As (Pm-3m) was studied in rev-vdW-DF2, where its cell volume per atom equals 20.2 Å³ per atom. In the lab, As (R-3m) shows a volume of 21.52 Å³/atom (299 K, diffraction).

Within SevenNet-l3i5 (machine-learned potential), LiBaScTeO6 (F-43m) (remark: without LO-TO splitting) is found to have a highest-frequency Γ mode without LO–TO splitting of 717 cm-1.

delafossite copper(I) aluminate (R-3m) (biaxial ε_∥ = +1.2%, (0001) plane) was studied in GGA-PBE, where its cell volume per atom equals 10.5 Å³ per atom. Experimentally, unstrained CuAlO2 (R-3m) has a volume of 10.04 Å³/atom (diffraction).

ordered Mg0.4Zn0.6O (I-4m2) (P = 6 GPa) was studied in LDA, where its calculated electronic band gap equals 1.59 eV. Measurements on Mg0.4Zn0.6O (alloy, wurtzite, P63mc) find an optical gap of 4.35 eV (film, 298 K, approximate, excitonic absorption edge, barrier layers, optical transmittance).

Within SevenNet-0 (machine-learned potential), Ba2Hf2O5S (I4/mmm) (-0.75% uniaxial deformation along [110]) is found to have a cell volume per atom of 16.4 Å³ per atom.

B2 RhAl (Pm-3m) (at 6 GPa) was studied in WC, where its electronic DOS in a window of about ±0.2 eV centered on the Fermi energy equals 0.254 states/eV per atom and its Fermi-surface average of v_F equals 5.908 10⁵ m/s.

Within GGA-PBEsol, Pd2Co3 (R-3m) (biaxial ε_∥ = +1.6%, (001) plane) is found to have a lattice parameter along the a axis of 2.651 Å, a unit-cell parameter c of 30.96 Å, a density ρ of 10.30 g/cm^3, a ⟨d_NN⟩ of 2.516 Å, a shortest Co nearest-neighbour distance of 2.394 Å and a distance from cobalt to the furthest atom in its first coordination sphere of 2.651 Å.

Within GGA-PBEsol, Sc2FeAlO6 (C2/m) is found to have a formation energy from the elements of -2.54 eV per atom.

Ag2Pb3 (P-3m1) (lattice parameters set to Ag2Sn3 values) was studied in r²SCAN, where its electronic DOS in a window of about ±0.2 eV centered on the Fermi energy equals 0.383 states/eV per atom.

Within r²SCAN, BaSrNb2O6 (Fm-3m) (+0.5% biaxial strain in the (001) plane) is found to have a cell volume per atom of 13.6 Å³ per atom.

Ga5AlP6 (C222) was studied in PET-OMAD-S (machine-learned potential), where its cell volume per atom equals 20.2 Å³ per atom.

AgCuBr2 (P3m1) was studied in LDA, where its conduction-band effective mass equals 0.10 mₑ.

Within GGA-PBEsol, lanthanum aluminum oxide (R-3) (P = 4.5 GPa) is found to have a lattice parameter along the a axis of 5.257 Å, a unit-cell parameter c of 14.97 Å, a density ρ of 5.945 g/cm^3, a ⟨d_NN⟩ of 1.982 Å and an average nearest-neighbor distance at the 3-coordinate La site of 2.274 Å. Experimentally, LaAlO3 (perovskite, R-3c) at ambient pressure has a density of 6.532 g/cm³ (from unit-cell volume).

PtIrNi2Si2 (P3m1) was studied in GGA-PBE, where its electronic DOS in a window of about ±0.2 eV centered on the Fermi energy equals 0.436 states/eV per atom.

rocksalt lead(II) telluride (Fm-3m) (uniaxial strain ∥ [001]: +2.4%, transverse dimensions constant) was studied in GGA-PBEsol, where its ⟨d_NN⟩ equals 3.215 Å, its shortest Pb nearest-neighbour distance equals 3.215 Å and its distance from lead to the furthest atom in its first coordination sphere equals 3.292 Å.

Sr2ZnBi2 (Ibam) (-1.2% uniaxial strain along [001]) was studied in r²SCAN, where its distance from bismuth to the furthest atom in its first coordination sphere equals 2.825 Å and its average transverse strain equals 0.254 %.

ErGa3 (Pm-3m) was studied in r²SCAN, where its electronic DOS in a window of about ±0.2 eV centered on the Fermi energy equals 1.992 states/eV per atom, its Fermi-surface average of v_F equals 1.709 10⁵ m/s, its DOS spin polarization near E_F equals -81.67 % and its highest spin magnetic moment among all atomic sites equals 2.681 Bohr magnetons.

Ge2SbAlSe5 (P3m1) was studied in LDA, where its cell volume per atom equals 21.9 Å³ per atom.

YScTe2 (R-3m) was studied in SCAN (remark: doubtful: it includes the strain energy of another functional's geometry), where its formation energy from the elements equals -1.32 eV per atom.

Ca2BiNbO6 (P4/mmm) was studied in GGA-PBEsol (remark: doubtful), where its electronic DOS in a window of about ±0.2 eV centered on the Fermi energy equals 0.143 states/eV per atom.

HfSn2O6 (P-3m1) was studied in MACE-MPA-0 (machine-learned potential), where its cell volume per atom equals 11.0 Å³ per atom.

MnTe2 (Pa-3) was studied in GGA-PBE, where its C44 equals 20.30 GPa, its highest spin magnetic moment among all atomic sites equals 3.461 Bohr magnetons, its Poisson's ratio (Voigt–Reuss–Hill average) equals 0.277, its isotropic aggregate V_P equals 3.396 km/s, its aggregate shear-wave velocity V_S equals 1.885 km/s and its elastic Debye temperature θ_D equals 214.1 K. In the lab, it shows an ordered moment of 5 μB (cubic, for Mn, 4.2 K).

Within PBE+rVV10L, WMoS4 (P-6m2) is found to have a hole eff. mass (directional harmonic avg.) of 0.794 mₑ.

K2MgH4 (I4/mmm) (+2.4% biaxial strain in the (001) plane) was studied in GGA-PBEsol, where its lattice parameter along the a axis equals 4.087 Å, its unit-cell parameter c equals 13.25 Å, its density ρ equals 1.598 g/cm^3, its ⟨d_NN⟩ equals 2.219 Å, its shortest H nearest-neighbour distance equals 1.981 Å and its distance from hydrogen to the furthest atom in its first coordination sphere equals 2.044 Å. When unstrained K2MgH4 (I4/mmm) is measured, a = 4.036, c = 13.592 Å (diffraction).

Within GGA-PBEsol, GaAl6As5Sb2 (R3m) (-1.6% biaxial strain in the (0001) plane) is found to have a cell volume per atom of 24.1 Å³ per atom.

Within LDA, Sn2CGe (R3m) (biaxial ε_∥ = -0.5%, (10-10) plane) is found to have an electronic DOS in a window of about ±0.2 eV centered on the Fermi energy of 0.164 states/eV per atom, a Fermi-surface average of v_F of 4.348 10⁵ m/s, a strain energy per atom of 0.456 meV atom⁻¹ and an average in-plane stress (tensile positive) of -0.711 GPa.

Within GGA-PBE, Ru2Co2PtAl5 (P4mm) (+2.4% uniaxial deformation along [001]) is found to have a magnetic moment per atom of 0.03 μ_B/atom.

ordered Hf0.4Zr0.6N (R-3m) was studied in PW91 (remark: doubtful: it includes the strain energy of another functional's geometry), where its formation energy from the elements equals -1.98 eV per atom.

Within GGA-PBEsol, ordered CdS0.5Se0.25Te0.25 (Pm) (remark: without LO-TO splitting) is found to have a highest-frequency Γ mode without LO–TO splitting of 268 cm-1.

Within LDA, Ge2Ga2S5 (P-3m1) is found to have a formation energy from the elements of -0.53 eV per atom.

Within GGA-PBE, α-Hg3S2Cl2 (P = 4 GPa) is found to have a frequency of the lowest Γ-point optical mode (negative values denote imaginary frequencies) of 28.82 cm-1.

MnCo (Pm-3m) was studied in PET-OMat-S (machine-learned potential), where its cell volume per atom equals 11.6 Å³ per atom.